Simulation summary

formula; space group; system; measured; functional; volume [Å³/atom]
Ga2PAs; R-3m, rhombohedral; -; -; r2SCAN; 17.8
rock-salt hafnium carbide; Fm-3m, cubic; uniaxial strain ∥ [001]: -3%; -; PBE; 12.3
LaPb3Te4; Pm-3m, cubic; -; -; rev-vdW-DF2; 35.8
ZrMo; Pm-3m, cubic; -; -; PET-OMat-S (machine-learned potential); 18.6
AlNi; R-3m, rhombohedral; -; AlNi (Pm-3m): volume 11.96 Å³/atom (diffraction); PBE; 12.6
K2S; Fm-3m; at 4 GPa; K2S (Fm-3m) at ambient pressure: volume 33.65 Å³/atom (diffraction); PBEsol; 28.3
rock-salt potassium chloride; Fm-3m, cubic; under 4 GPa pressure; KCl (Fm-3m) at ambient pressure: volume 30.94 Å³/atom (diffraction); PET-OMAD-S (machine-learned potential); 26.1
HgTe; F-43m; -; volume 33.70 Å³/atom (diffraction); PBEsol; 34.6
half-Heusler niobium iron antimonide; -; -; -; revTPSS; 17.2
AuGaPAs; P3m1; -; -; PW91; 22.9
NbSiAs; P4/nmm, tetragonal; +2% (001) biaxial strain; unstrained NbSiAs (P4/nmm): volume 16.04 Å³/atom (diffraction); PBEsol; 16.3
AlBP2; P3m1, trigonal; uniaxial strain ∥ [1-100]: +1.5%; -; PBE; 16.3
fluorite-type PtGa2; Fm-3m; at 6 GPa; PtGa2 (Fm-3m) at ambient pressure: volume 17.21 Å³/atom (diffraction); PET-OMat-S (machine-learned potential); 17.2
zinc-blende indium phosphide; -; under 6 GPa pressure; InP (F-43m) at ambient pressure: volume 25.27 Å³/atom (diffraction); PBEsol+D3(BJ); 23.4
Ti2PtAl; P3m1; -; -; PBEsol; 15.7
B4 zinc oxide; -; uniaxial strain ∥ [0001]: +0.75%; unstrained ZnO (P63mc): volume 11.90 Å³/atom (293 K, diffraction); vdW-DF-cx; 12.0
zinc telluride (ZnTe); R3m, rhombohedral; -; ZnTe (F-43m): volume 28.22 Å³/atom (diffraction); PBEsol; 27.9
Na3Li5O4; P-43m, cubic; -; -; LDA; 10.1
calcium (Ca); Im-3m, cubic; -; Ca (Fm-3m): volume 43.63 Å³/atom (299 K, diffraction); MACE-MPA-0 (machine-learned potential); 41.8
molybdenum phosphide (MoP); P-6m2, hexagonal; +3% (10-10) biaxial strain; unstrained MoP (P-6m2): volume 14.35 Å³/atom (diffraction); vdW-DF; 15.8
Cd4TeS3; P-43m, cubic; -; -; LDA; 25.8
LaAl2Ga2; P-3m1, trigonal; -; -; PET-OMat-S (machine-learned potential); 23.3
YIn2Cu3O6; C2/m, monoclinic; -; -; PET-OMAD-S (machine-learned potential); 14.1
rock-salt strontium sulfide; -; uniaxial strain ∥ [001]: +1%; unstrained SrS (Fm-3m): volume 27.26 Å³/atom (diffraction); PBE; 28.3